gamma-SeO2 in Pmc21, -3% biaxial strain in the (001) plane by rev-vdW-DF2 (remark: doubtful) -> effective mass of electrons 1.75 m0
rhombohedral Ti2Ni3Rh3 in R-3m, no. 166 by r2SCAN -> volume per atom 12.9 Å^3/atom
orthorhombic WNbPt2 in Cmmm, no. 65 by optB86b-vdW+SOC -> electronic density of states near the Fermi level (within about 0.2 eV) 0.763 states/eV per atom
tetragonal Y2Pt5Si2 in P4/mmm, no. 123 by HSEsol (remark: doubtful) -> electronic density of states near the Fermi level (within about 0.2 eV) 0.280 states/eV per atom
rhombohedral SnSi8C in R3m, no. 160 by HSE06 -> E_form 0.32 eV per atom
Mg2Y6N in Fm-3m, -0.8% biaxial strain in the (001) plane by LDA -> electronic density of states near the Fermi level (within about 0.2 eV) 1.240 states/eV per atom
triclinic C4H5F3O3 in P-1, no. 2, at a pressure of 4.5 GPa by TPSSh -> calculated smallest direct gap 6.195 eV
CaZrSO6 in P312 by PET-OMat-S (machine-learned potential) -> incompressibility 107 GPa
CuAl5Se8 in F-43m by PET-OMat-S (machine-learned potential) -> E_form -0.76 eV per atom
Y2CrTeO8 in Cmmm by r2SCAN -> E_form -2.50 eV per atom
orthorhombic Mg4SSe3 in Pmm2, no. 25 by r²SCAN+rVV10 -> E_form -1.51 eV per atom
triclinic HfZrPdS6 in P1, no. 1 by r²SCAN+D3(BJ) -> direction-averaged hole mass m_h (harmonic mean) 0.986 m0
orthorhombic PbTe in Cmcm, no. 63 by PET-MAD-S 1.6 (machine-learned potential) -> volume per atom 35.5 Å^3/atom; vs measured: PbTe (Fm-3m): volume 33.36 Å³/atom (120 K, diffraction)
rhombohedral SrLi2Au2Al2 in R-3m, no. 166 by HSE06 -> calculated VBM–CBM gap 0.00 eV
TaNbN2 in P-3m1 by LDA (remark: doubtful: it includes the strain energy of another functional's geometry) -> E_form -1.38 eV per atom
tetragonal W2B in I4/mcm, no. 140, under +5.4% shear between [001] and [100] by r2SCAN -> electronic density of states near the Fermi level (within about 0.2 eV) 0.501 states/eV per atom, strain-induced change in total energy 18.57 meV atom⁻¹, σ_shear 9.001 GPa
tetragonal Sr4WSnO8 in P4/mmm, no. 123 by mBEEF -> electronic density of states near the Fermi level (within about 0.4 eV) 0.185 states/eV per atom
cubic Cd3ZnS4 in P-43m, no. 215 by PBEsol -> lowest zone-center optical phonon frequency (negative if imaginary) 54.40 cm^-1, optical birefringence (extraordinary minus ordinary) 0.000
trigonal ZrPt2S2Se4 in P-3m1, no. 164 by r²SCAN+D3(BJ) -> density 7.255 g cm⁻³, average nearest-neighbor distance 2.527 angstrom, cell parameter a 3.698 angstrom, c-axis lattice parameter 16.65 angstrom, mean Zr-site bond distance (CN = 6) 2.572 angstrom
trigonal K2SrO2 in P-3m1, no. 164 by MACE-MPA-0 (machine-learned potential) -> lowest zone-center optical phonon frequency (negative if imaginary) 79.23 cm^-1
monoclinic Ir2Sn2SeS in Pc, no. 7 by r2SCAN (remark: doubtful) -> direction-averaged hole mass m_h (harmonic mean) 0.334 m0
tetragonal Cs2KSnOF5 in I4mm, no. 107, under uniaxial strain of -1.6% in the [110] direction by HSE12 -> calculated smallest direct gap 5.239 eV
rhombohedral Pb3HgSe2Te2 in R-3m, no. 166 by r2SCAN -> density 8.429 g cm⁻³, average nearest-neighbor distance 3.092 angstrom, cell parameter a 4.436 angstrom, c-axis lattice parameter 42.84 angstrom, mean Hg-site bond distance (CN = 6) 2.971 angstrom
rhombohedral CdAl4P4Se in R3m, no. 160 by AM05 -> calculated smallest direct gap 2.065 eV